Simulation summary

Compound, Space group, System, Theory, Remark, Result, lab value
ordered TiIn₀.₅Ga₀.₅, P4/mmm, -, optB86b-vdW, -, DOS near EF (about ±0.2 eV) 0.765 states/eV per atom; avg. Fermi velocity vF 3.207 10⁵ m/s, -
Zr3CuPtNiAl3, P-6, -, EAM (force field), -, V/N 17.2 Å³ per atom, -
Ti₂NbIr₉, P3̄m1, -, r2SCAN meta-GGA, -, B0 328 GPa, -
antifluorite Mg₂Si, -, at 6 gigapascals, HSE12s, -, V/N 19.4 Å³ per atom, Mg2Si (Fm-3m) at ambient pressure: volume = 21.22 Å³/atom (diffraction)
Hf₂ZrSe₆, Cm, -, HSE06 hybrid DFT, -, calculated VBM–CBM gap 1.15 eV, -
FrScSe₂, P6₃/mmc, -, r2SCAN meta-GGA, -, V/N 30.1 Å³ per atom, -
FrRbAg₂TeSe, C2/m, -, r2SCAN meta-GGA, -, average distance from Te to its 3 nearest neighbors 2.785 angstrom; average distance from Se to its 3 nearest neighbors 2.655 angstrom, -
SnPt₂Se₆, P3̄m1, +0.5% equibiaxial strain in (0001), r²SCAN+D3(BJ), -, unit cell dimension a 3.775 angstrom; cell parameter along the c axis 16.64 angstrom; density ρ 7.947 g cm⁻³; average nearest-neighbor distance 2.581 angstrom; minimum first-shell distance around Se 2.519 angstrom; longest Se–neighbour distance in the first coordination sphere 2.700 angstrom, -
B2 PdIn, -, "biaxially strained by +2% in the (111) plane, cell otherwise fixed", GGA-PBEsol, -, minimum optical phonon frequency ω_min at the Γ point (imaginary modes negative) 122.8 cm^-1, -
NbPd₂, Cmcm, -, HSE06 hybrid DFT, doubtful: it includes the strain energy of another functional's geometry, formation enthalpy -0.49 eV per atom, -
RbCrS₂, R3m, -, DFT-LDA, -, V/N 20.0 Å³ per atom, -
Co₄AlIn₂Ge, Pmmm, +1.5% equibiaxial strain in (001), GAM, -, DOS near EF (about ±0.2 eV) 0.685 states/eV per atom; spin polarization around the Fermi energy -20.92 %; maximum local spin moment 0.771 μ_B; strain energy per atom 5.359 meV/atom; average in-plane stress (tensile positive) 4.322 GPa, -
ordered Si₀.₅Ge₀.₅, P6̄m2, under +1.2% shear between [0001] and [112̄0], HSE06 hybrid DFT, without LO-TO splitting, highest phonon wavenumber at q = 0 (without LO–TO splitting) 475 cm^-1, "Si0.5Ge0.5 (diamond-type random alloy, Fd-3m): highest zone-centre phonon = 490 cm⁻¹ (film, 300 K, Raman scattering)"
TaIrNiZn, I-4m2, -, HSE06 hybrid DFT, -, DOS near EF (about ±0.2 eV) 0.055 states/eV per atom, -
H₂P₂ZrO₆, P3̄m1, -, r2SCAN meta-GGA, doubtful: it includes the strain energy of another functional's geometry, formation enthalpy -2.36 eV per atom, -
Zn₃S₂Te, P6₃mc, -, PBEsol+D3(BJ), -, me* 0.13 m₀, -
CsBH₄, F4̄3m, -, HSE06 hybrid DFT, -, calculated VBM–CBM gap 6.92 eV, -
MgZn₂Se₃, I4̄m2, "biaxially strained by -3% in the (001) plane, cell otherwise fixed", GGA-PBEsol, -, strain energy per atom 18.51 meV/atom; average in-plane stress (tensile positive) -4.327 GPa, -
Sn₅SiP₆, Cm, -, r²SCAN+rVV10, -, V/N 25.6 Å³ per atom, -
MgV₂Ga₄, I4/mmm, -, DFT-LDA, -, calculated VBM–CBM gap 0.00 eV, -
MgTi2Au3, P4/mmm, -, r2SCAN meta-GGA, doubtful, magnetic moment 0.37 μ_B/atom, -
B19 MoPt, -, +0.5% [001] uniaxial strain, MEAM (force field), without LO-TO splitting, highest phonon wavenumber at q = 0 (without LO–TO splitting) 337 cm^-1, -
Ti₃RuZn₂, P4/mmm, -, WC, -, calculated VBM–CBM gap 0.00 eV, -
δ-Pd₂Al₃, P3̄m1, +1% equibiaxial strain in (112̄0), r2SCAN meta-GGA, -, unit cell dimension a 4.234 angstrom; cell parameter along the c axis 5.227 angstrom; density ρ 6.066 g cm⁻³; average nearest-neighbor distance 2.553 angstrom; minimum first-shell distance around Pd 2.551 angstrom; longest Pd–neighbour distance in the first coordination sphere 2.958 angstrom, "unstrained Pd2Al3 (P-3m1): a = 4.227, c = 5.167 Å; unstrained Pd2Al3 (P-3m1): density = 6.132 g/cm³ (X-ray)"